First-principles data

| Crystal | Space group | Case | experiment | Functional | Remark | Result |
|---|---|---|---|---|---|---|
| ZnCdGaAl3O8 | R3m | +1.5% biaxial strain in the (0001) plane, other dimensions held | - | PBEsol | - | softest optical mode frequency at q = 0 (negative if unstable) 144.3 cm-1 |
| BeCd3Hg3S7 | R3m | - | - | PET-OMat-S (machine-learned potential) | - | atomic volume 24.8 Å³ per atom |
| LuNbSe4 | - | atomically thin sheet | - | PBEsol | - | E_vac − EF 5.67 eV |
| TiSi4C5 | R3m | +2% biaxial strain in the (0001) plane | - | GFN1-xTB (tight binding) | - | theoretical band-gap energy 0.58 eV |
| CdZnSe2 | P3m1 | - | CdZnSe2 (alloy, F-43m): band gap = 2.1 eV (experimental value quoted from Adachi's 2009 compilation) | HSE06 | - | theoretical lowest direct band-gap energy E_dir 1.794 eV |
| PbZrO3 | Amm2 | - | - | r2SCAN | - | longest Pb bond length in the first coordination shell 2.653 Å |
| CdZn4Se5 | I-4m2 | +1.2% biaxial strain in the (001) plane | - | PET-MAD-S 1.6 (machine-learned potential) | - | atomic volume 24.1 Å³ per atom |
| InGaZnO4 | R3m | -1% biaxial strain in the (0001) plane | unstrained InGaZnO4 (R-3m): band gap = 3.27 eV (powder, optical gap) | HSEsol | - | theoretical band-gap energy 2.89 eV |
| Sr2HfTiO6 | Amm2 | - | - | LDA | - | atomic volume 12.6 Å³ per atom |
| ScGaN2 | P3m1 | - | - | PET-OMat-S (machine-learned potential) | without LO-TO splitting | maximum zone-center phonon frequency (no LO-TO splitting) 610 cm-1 |
| TiCo2Be | Fm-3m | +0.75% biaxial strain in the (110) plane | - | PET-OMat-S (machine-learned potential) | - | atomic volume 11.0 Å³ per atom |
| CuPt-ordered Ga2PAs | R3m | -1.5% biaxial strain in the (11-20) plane | - | PET-OMat-S (machine-learned potential) | - | E_strained − E_unstrained 4.503 meV per atom; mean biaxial stress (tension positive) -2.207 GPa |
| Pb3HfNb2O9 | Cmmm | +2% biaxial strain in the (100) plane | - | WC | - | atomic volume 13.7 Å³ per atom |
| CuSO4 | F-43m | - | CuSO4 (Pnma): volume = 11.30 Å³/atom (diffraction) | PBE | - | atomic volume 20.6 Å³ per atom |
| CuGe2SnTe5 | P3m1 | - | - | PET-OMat-S (machine-learned potential) | doubtful: it includes the strain energy of another functional's geometry | E_form -0.07 eV per atom |
| MgSnSeTe | P-6m2 | - | - | rev-vdW-DF2 | - | E_form -0.43 eV per atom |